The (11-20) surface of Pb2SSe (R-3m) (4.3 Å film) was studied in optB88-vdW, where its computed band gap equals 1.66 eV. In experiments on bulk PbS0.5Se0.5 (alloy, Fm-3m), the band gap is 0.33 eV (300 K).
A two-dimensional structure of Ga2Ni2S4Br3Cl was studied in r²SCAN, where its mean distance to the nearest neighbour equals 2.349 Å, its height between the outermost atoms equals 5.383 Å, its lattice constant a equals 6.842 Å, its lattice constant b equals 9.839 Å, its mean distance from Br to its 2 nearest neighbours equals 2.498 Å and its mean distance from Cl to its 2 nearest neighbours equals 2.280 Å.
The (010) facet of zirconium titanium niobium nitride ZrTiNbN3 (Imm2) (6.6 Å thick film) was studied in r²SCAN, where its density of states within about 0.2 eV of the Fermi level equals 0.359 states/eV per atom.
Neutral interstitial hydrogen in Si2CGe (P3m1) (vs. pure elements, 32 atoms/cell) was studied in r²SCAN, where its defect formation energy equals 1.04 eV.